{"compound": "SrAsH", "space_group": "R3m", "method": "DFT-r2SCAN", "volume [Å³/atom]": 22.4}
{"compound": "AlLiO2", "space_group": "P6_3/mmc", "system": "P = 8 GPa", "method": "MS-B86bl", "volume [Å³/atom]": 9.4, "lab value": "AlLiO2 (P41212) at ambient pressure: volume 10.43 Å³/atom (345 K, diffraction)"}
{"compound": "Ni4Pt3Ge4", "space_group": "P3m1", "method": "PET-OMat-S (machine-learned potential)", "volume [Å³/atom]": 14.5}
{"compound": "TaSnO3", "space_group": "C2", "system": "ε_biax = +1.6% in the (100) plane", "method": "DFT-PBEsol", "volume [Å³/atom]": 17.0, "lab value": "unstrained TaSnO3 (Pm-3m): volume 11.68 Å³/atom (diffraction)"}